Measurements on CdF2 (Fm-3m) find a volume of 13.03 Å³/atom (diffraction). With r²SCAN, at 300 K with vibrations, we obtain for fluorite CdF$_{2}$ in #225 an average volume per atom of 13 Å3/atom.

When Li2CdGeS4 (Pmn21) is measured, the band gap is 3.15 eV. Calculations on wurtz-stannite Li$_{2}$CdGeS$_{4}$ (on the r2SCAN structure) with HSE06 yield a calculated lowest direct bandgap of 3.46 eV.